{"compound": "hexagonal ordered W0.5Mo0.5Te2", "space_group": "P-6m2", "system": "applied [1-100]–[0001] shear of +3.6%", "method": "DFT-LDA", "calculated band gap [eV]": 0.73}
{"compound": "cubic perovskite SnCaO3", "space_group": "Pm-3m", "measured": "SnCaO3 (Pnma): optical gap = 4.44 eV (at an unstated temperature)", "method": "HSE06@PBE", "calculated band gap [eV]": 3.06}
{"compound": "monoclinic Ta3Hf3BC5", "space_group": "Cm", "method": "GGA-PBE", "calculated band gap [eV]": 0.00}
{"compound": "PbHfSe2Te2", "system": "2D sheet, cell parameters taken from HfSnSe2Te2", "method": "HSEsol", "calculated band gap [eV]": 0.00}
{"compound": "beta-HfNCl", "system": "(0001)-plane biaxial strain: +2.4%, cell clamped out of plane", "measured": "unstrained HfNCl (β, R-3m): band gap = 3.5 eV (indirect, approximate)", "method": "PBEsol0", "calculated band gap [eV]": 3.96}
{"compound": "tetragonal intermetallic RhCo3Ni4Al8", "space_group": "P4/mmm", "system": "applied [110]–[001] shear of +0.75%", "method": "GGA-PBE", "calculated band gap [eV]": 0.00}
{"compound": "Sb4SeTe5", "system": "sheet, +2% biaxial strain in its plane", "method": "PBE0@PBE", "calculated band gap [eV]": 1.30}
{"compound": "hexagonal FeSe", "space_group": "P63/mmc", "method": "GGA-PBEsol", "calculated band gap [eV]": 0.00}
{"compound": "zincblende CdS", "space_group": "F-43m", "measured": "band gap = 2.42 eV (sphalerite, 298 K)", "method": "GW (G₀W₀@PBE)", "calculated band gap [eV]": 1.94}
{"compound": "Si3GeO8", "space_group": "R-3", "system": "+1.5% biaxial strain in the (0001) plane", "method": "HSE06@PBE", "calculated band gap [eV]": 4.15}
{"compound": "4H-ZnSe", "system": "+1.2% (0001) biaxial strain", "measured": "unstrained ZnSe (F-43m): band gap = 2.7 eV (bulk)", "method": "PBE0@PBE", "calculated band gap [eV]": 3.05}
{"compound": "NbW", "space_group": "Cmmm", "system": "at 3 GPa", "method": "revPBE", "calculated band gap [eV]": 0.00}
{"compound": "tetragonal VPO5", "space_group": "P4/n", "method": "HSE03", "calculated band gap [eV]": 3.30}
{"compound": "tetragonal calcium titanium tin oxide (Ca2TiSnO6)", "space_group": "P4/mmm", "system": "at a pressure of 12 GPa", "method": "B3LYP", "calculated band gap [eV]": 3.90}
{"compound": "cubic indium aluminum oxide (InAlO3)", "space_group": "Pm-3m", "method": "WC", "calculated band gap [eV]": 0.00}
{"compound": "rhombohedral lutetium yttrium aluminum oxide (LuYAl2O6)", "space_group": "R32", "system": "at a pressure of 1.5 GPa", "method": "HSE06@PBE", "calculated band gap [eV]": 7.22}
{"compound": "orthorhombic ordered In0.5Ga0.5Sb0.25P0.75", "space_group": "Cmm2", "system": "applied [100]–[010] shear of +3.6%", "method": "GGA-PBE", "calculated band gap [eV]": 0.00}
{"compound": "CsCl-type CsBr", "system": "cell parameters taken from CsCl", "measured": "unstrained CsBr (CsCl type, Pm-3m): band gap = 7.3 eV (mostly low-temperature values)", "method": "WC+SOC", "calculated band gap [eV]": 4.35}
{"compound": "tetragonal copper zinc tin sulfide (Cu2ZnSnS4)", "space_group": "I-4", "system": "ε_[001] = -2.25%, uniaxial", "method": "GGA-PBE", "calculated band gap [eV]": 0.15}
{"compound": "orthorhombic scandium gallium aluminum nitride (Sc3GaAl2N6)", "space_group": "Amm2", "system": "+2.4% (100) biaxial strain", "method": "GGA-PBEsol", "calculated band gap [eV]": 1.43}
{"compound": "rocksalt RbBr", "space_group": "Fm-3m", "measured": "band gap = 7.51 eV (NaCl structure)", "method": "GW (G₀W₀@PBE)", "calculated band gap [eV]": 6.85}
{"compound": "monoclinic titanium nickel silicide (Ti7NiSi8)", "space_group": "Cm", "system": "+0.8% (100) biaxial strain", "method": "GGA-PBE", "calculated band gap [eV]": 0.00}
{"compound": "monoclinic indium gallium yttrium nitride (In2GaYN4)", "space_group": "Pm", "method": "DFT-LDA", "calculated band gap [eV]": 0.62}
{"compound": "trigonal ordered Ga0.5Al0.5N", "space_group": "P3m1", "system": "-2.4% (0001) biaxial strain", "method": "r2SCAN meta-GGA", "calculated band gap [eV]": 3.45}
{"compound": "cubic SiC7", "space_group": "P-43m", "system": "(001)-plane biaxial strain: +2%, cell clamped out of plane", "method": "mBJ", "calculated band gap [eV]": 3.17}
{"compound": "orthorhombic ordered Hf0.25Zr0.75S2", "space_group": "Cmmm", "method": "revTPSS", "calculated band gap [eV]": 0.00}
{"compound": "trigonal Hf2Si3C5", "space_group": "P3m1", "method": "DFT-LDA", "calculated band gap [eV]": 1.22}
{"compound": "cubic yttrium gold antimonide (Y3Au3Sb4)", "space_group": "I-43d", "method": "r2SCAN+rVV10", "calculated band gap [eV]": 0.78}
{"compound": "tetragonal ordered InP0.2As0.8", "space_group": "I-4", "system": "+1% (001) biaxial strain", "method": "r2SCAN+D3(BJ)-ATM", "calculated band gap [eV]": 0.22}
{"compound": "BaGa2H2", "space_group": "P-3m1", "method": "optB88-vdW", "calculated band gap [eV]": 0.00}
{"compound": "rhombohedral cadmium titanium tin oxide (Cd2TiSnO6)", "space_group": "R3", "system": "+1% (0001) biaxial strain", "method": "HSE06 hybrid DFT", "calculated band gap [eV]": 3.68}
{"compound": "tetragonal tantalum vanadium oxide (TaVO5)", "space_group": "I4mm", "system": "cell parameters taken from TaNbO5", "method": "GGA-PBEsol", "remark": "doubtful: the gap is so narrow that the bands may be crossed or inverted", "calculated band gap [eV]": 0.04}